Calculated properties

compound; symmetry; system; expt.; method; cell volume per atom [Å³ per atom]
D022-Ga3Ti; I4/mmm; -; volume = 15.75 Å³/atom (diffraction); PBEsol; 15.2
cubic CoSbS (cobalt antimony sulfide); P213; -; CoSbS (Pmn21): volume = 17.15 Å³/atom (diffraction); PET-OMAD-S (machine-learned potential); 15.9
tetragonal InZrN2; P4/nmm; superlattice, 2/2 stacking; -; MACE-MPA-0 (machine-learned potential); 12.9
ZrTaC2; P4/mmm; -; -; PBE; 12.0
AuCu3-type In3Y; -; at 6 gigapascals; In3Y (Pm-3m) at ambient pressure: volume = 24.33 Å³/atom (diffraction); LDA; 21.4
tetragonal Zn2MgS3; I-4m2; -; -; PBE+D4; 20.6
tetragonal AlCoIrTi; P4mm; -; -; PET-OMat-S (machine-learned potential); 13.6
AlB2P2As; I-4m2; -; -; WC; 15.0
W; Im-3m; -2% biaxial strain in the (111) plane; unstrained W (Im-3m): volume = 15.85 Å³/atom (298 K, diffraction); LDA; 15.2
trigonal HfTi2CN2; P3m1; -; -; PBEsol; 10.3
2H-elemental silver; -; -; volume = 17.81 Å³/atom (diffraction); PBEsol; 16.7
cubic CdZnSc2; Fm-3m; -; -; PET-OMAD-S (machine-learned potential); 19.7
cubic AuScSi; F-43m; -; AuScSi (P-6m2): volume = 17.42 Å³/atom (diffraction); LDA; 18.7
bcc barium metal; -; -2.4% strain applied along the [111] axis; unstrained Ba (Im-3m): volume = 63.44 Å³/atom (300 K, diffraction); LDA; 48.6
InP (indium(III) phosphide); -; -2.4% strain applied along the [110] axis; unstrained InP (F-43m): volume = 25.03 Å³/atom (diffraction); GFN1-xTB (tight binding); 26.4
cubic V2W; Fd-3m; -; -; r²SCAN; 14.1